Calculated properties

Calculations on monoclinic PSSe₂Y₄ in P2/m with mBEEF (remark: doubtful: it includes the strain energy of another functional's geometry) yield a formation enthalpy of -2.0 eV per atom.

Calculations on monoclinic CoI₃In in C2/m with r2SCAN+rVV10 yield a ⟨d_NN⟩ (Co site, 4-fold coordination) of 2.581 Å.

Calculations on TiTaMn4 in F-43m with GGA-PBEsol yield a formation enthalpy of -0.3 eV per atom.

Calculations on tetragonal BeCdSe₂ in I4̄2d with GLLB-SC yield a calculated smallest valence-to-conduction band gap at the same k-point of 3.078 eV.

Calculations on orthorhombic In₂Pu in Cmmm with PBEsol+SOC (remark: not the ground state) yield a calculated band gap E_g of 0.0 eV.

Calculations on tetragonal ClFNa in I4/mmm with HSE yield a calculated band gap E_g of 3.6 eV.

With PET-MAD-S 1.6 (machine-learned potential), we obtain for trigonal AuCuIn₂Sb₄ in P3m1 a formation enthalpy of 0.0 eV per atom.

With PET-MAD-S 1.6 (machine-learned potential), we obtain for tetragonal CuHfTi in P4/nmm (+1.5% biaxial strain in the (110) plane, other dimensions held) an energy difference ΔE with respect to the unstrained lattice of 5.807 meV per atom and a mean in-plane stress (negative in compression) of 3.621 GPa.

Calculations on rhombohedral Cl₆CoTi in R3̄ with r²SCAN yield a formation enthalpy of -1.4 eV per atom.

Calculations on CePt2Zn3 in P6/mmm with WC (remark: doubtful: it includes the strain energy of another functional's geometry) yield a formation enthalpy of -0.7 eV per atom.

Calculations on In3Ga3N5As in P3m1 with SevenNet-0 (machine-learned potential) yield a bulk modulus B_0 of 85 GPa.

With DD-r2SCANH, we obtain for Zn3CrO6 in R3 an absorption edge at α = 10 μm⁻¹ of 1.765 eV, a power reflection coefficient at 589 nm of 30.79 %, a refractive index at 589 nm of 3.159, a k at 589 nm of 0.980, a refractive index at 193 nm of 1.375 and a k at 193 nm of 1.509.

With r²SCAN, we obtain for monoclinic Ca₃Ge₅P₆Sn in Cm a density of states N(E) averaged over approximately E_F ± 0.4 eV of 0.095 states/eV per atom.

Calculations on orthorhombic CaMgRb₂Sb₂ in Ima2 with r²SCAN (remark: doubtful) yield a hole conductivity effective mass (directional harmonic mean) of 1.540 m0.

Calculations on cubic trinickel silicide (Ni₃Si) in Fm3̄m (on the lattice of Mn3Si) with HSE yield a total magnetic moment per atom of 0.0 Bohr magnetons per atom.

Calculations on tetragonal Co₂Ge₃Zr in I4/mmm (-3% biaxial strain in the (001) plane) with r²SCAN yield a relative change in the (001) interplanar spacing of 2.527 %.

Calculations on monoclinic HfN₄Zn₂Zr in P2/m with LDA+U (remark: doubtful) yield an average electron effective mass of 0.45 m0.

Calculations on RuCoNi2Si8 in R-3m (at 12 GPa) with LDA yield a density of states N(E) averaged over approximately E_F ± 0.4 eV of 0.246 states/eV per atom.

Calculations on rhombohedral C₃HfNbTa₂ in R3m with r²SCAN yield a volume of 13 Å3/atom.

Calculations on hexagonal potassium zirconium fluoride (K₂ZrF₆) in P6̄2m with PET-OMat-S (machine-learned potential) (remark: without LO-TO splitting) yield a highest optical phonon frequency at Γ of 468 cm⁻¹.

Calculations on MgLaFe2Sb2 in P-3m1 with WC (remark: doubtful) yield a volume of 21 Å3/atom.

Calculations on La2PdPtGe2N2 in P-4m2 with GGA-PBEsol yield a formation enthalpy of -1.0 eV per atom.

With GGA-PBEsol, we obtain for orthorhombic Rh₂Ta in Cmmm (+1.5% biaxial strain in the (100) plane) a calculated band gap E_g of 0.0 eV.

With rVV10, we obtain for monoclinic C₂₄H₁₆N₂ in P2₁/c (remark: doubtful: the cell isn't fully relaxed) a volume of 9 Å3/atom. Experiment gives C24H16N2 (P21/c) a volume of 9.37 Å³/atom (113 K, diffraction).